Within MACE-MPA-0 (machine-learned potential), Hf3Mo2C2N3 (R3m, No. 160) is found to have an elastic constant C44 of 125.1 GPa, a Poisson's ratio (Hill average) of 0.293, a longitudinal speed of sound in a polycrystal of 6.182 km/s, a transverse speed of sound in a polycrystal of 3.346 km/s and an elastic Debye temperature of 495.5 K.
Within B3PW91, MgZn4STe4 (I-4m2, No. 119) is found to have a calculated smallest direct gap of 2.600 eV.
ordered Hf0.5Ti0.5O2 (P-421m, No. 113) (under biaxial strain of +1% in the (001) plane, other dimensions fixed) was studied in r2SCAN, where its calculated smallest direct gap equals 2.769 eV.
SbO2IF8 (P21/c, No. 14) (under 2 GPa) was studied in PET-MAD-S 1.6+D3(BJ) (machine-learned potential) (remark: without LO-TO splitting), where its top optical phonon equals 840 cm-1.
Within r2SCAN, In2SnGeS4 (P2/m, No. 10) is found to have a density of 5.140 g/cm³, a mean distance to the nearest neighbour of 2.771 Å, a lattice constant a of 6.885 Å, a lattice constant b of 3.949 Å, a lattice constant c of 6.894 Å and a β of the conventional cell of 108.8 °.
Ba2SrSn2O7 (I4/mmm, No. 139) (under 15 GPa) was studied in r2SCAN (remark: doubtful), where its hole mass (harmonic mean over directions) equals 2.169 m_e.
MnFeS2 (P-4m2, No. 115) was studied in LDA, where its net moment equals 0.12 μB/atom.
Within HSE06+D3(BJ), C12H12N2Te2 (P-1, No. 2) (under 4 GPa) is found to have a calculated smallest direct gap of 1.870 eV and a hole mass (harmonic mean over directions) of 0.820 m_e.
Within HSEsol, AuAg4In (Cmmm) is found to have a volume of 17.5 Å³/atom.
Within r2SCAN, TaGe (Cmmm) is found to have a density of states within about 0.4 eV of the Fermi level of 0.767 states/eV per atom.
CdZn3S3Te (R3m) was studied in PBEsol, where its hole mass (harmonic mean over directions) equals 0.299 m_e.
Mg2BeCd2HgTe6 (Pm) was studied in r2SCAN, where its volume equals 32.4 Å³/atom.
Within HSE06+D3, Ga3AlTeSe3 (P3m1, No. 156) is found to have a calculated smallest direct gap of 1.449 eV.
In2Cu2BiSb (P-4m2, No. 115) was studied in optB88-vdW (remark: doubtful: it includes the strain energy of another functional's geometry), where its energy of formation equals 0.08 eV/atom.
Ba4Ga3Ge (Pmm2) was studied in MS-B86bl, where its calculated band gap equals 0.00 eV.
LaRh2Ga2 (P4/nmm, No. 129) was studied in r2SCAN+rVV10, where its energy of formation equals -0.88 eV/atom.
Within optB88-vdW, CdPbAs2 (I-42d, No. 122) (remark: without LO-TO splitting) is found to have a top optical phonon of 189 cm-1.
alpha-boron (R-3m, No. 166) (-1.6% [11-20] uniaxial strain) was studied in HSE03 (remark: doubtful), where its mean electron mass equals 0.61 m_e. Measurements on unstrained B (β-rhombohedral, R-3m) find an electron mass of 4.5 m_e.
FePd3Ni4 (I4/mmm, No. 139) was studied in HISS, where its density of states within about 0.2 eV of the Fermi level equals 0.263 states/eV per atom, its spin polarisation near the Fermi level equals -10.42 % and its largest spin moment on one atom equals 3.587 μB.
Within r2SCAN, NaSc2SbO6 (R3, No. 146) is found to have a calculated smallest direct gap of 4.445 eV.
okayamalite (Ca2B2SiO7) (+1% [100] uniaxial strain) was studied in LDA (remark: doubtful), where its hole mass (harmonic mean over directions) equals 6.223 m_e.
ordered In0.125Sc0.875N (R-3m, No. 166) was studied in SevenNet-0 (machine-learned potential), where its energy of formation equals -1.68 eV/atom.
Within PET-MAD-S 1.6 (machine-learned potential), MgRuIn (Amm2, No. 38) (under biaxial strain of -3.6% in the (001) plane, other dimensions fixed) is found to have an energy relative to the unstrained cell of 39.96 meV/atom and a mean in-plane stress, positive in tension of -11.46 GPa.
BaLuTe2F (P4/mmm, No. 123) was studied in r2SCAN, where its energy of formation equals -2.50 eV/atom.
YLuAu6 (Pmm2, No. 25) (+1.5% [001] uniaxial strain) was studied in PET-OMat-S (machine-learned potential), where its energy relative to the unstrained cell equals 1.376 meV/atom and its uniaxial stress, positive in tension equals 1.416 GPa.
Within revTPSS, Rh2Ni3 (I4/mmm) is found to have a net moment of 0.72 μB/atom.
Within r2SCAN, ZnGaNO (Pca21, No. 29) (-3% [100] uniaxial strain) is found to have a volume of 11.5 Å³/atom.
Within MEAM (force field), L12 TiCo3 (Pm-3m, No. 221) (under biaxial strain of -3% in the (110) plane) is found to have a volume of 11.3 Å³/atom. Experimentally, unstrained TiCo3 (Pm-3m) has a volume of 11.38 Å³/atom (diffraction).
Cs2ThI6 (Fm-3m, No. 225) was studied in MACE-MPA-0 (machine-learned potential), where its longitudinal speed of sound in a polycrystal equals 1.534 km/s, its transverse speed of sound in a polycrystal equals 0.843 km/s and its elastic Debye temperature equals 75.20 K.
Sc3IrO (R-3c) was studied in r2SCAN, where its density of states within about 0.2 eV of the Fermi level equals 0.949 states/eV per atom.
Within HSE06, MnCuCo4Sn2 (P4/mmm, No. 123) (under biaxial strain of +0.75% in the (001) plane) (remark: doubtful: it relaxed to a cell whose proportions differ from the given one's by over 8%) is found to have a density of states within about 0.4 eV of the Fermi level of 0.310 states/eV per atom, a spin polarisation near the Fermi level of -27.74 %, a largest spin moment on one atom of 4.068 μB, an energy relative to the unstrained cell of 0.218 meV/atom and a mean in-plane stress, positive in tension of 0.804 GPa.
Within PBEsol, zinc telluride (Pnma, No. 62) (under 1 GPa) is found to have a mean electron mass of 0.19 m_e. In experiments on ZnTe (F-43m) at ambient pressure, the electron mass is 0.12 m_e (average weighted mass).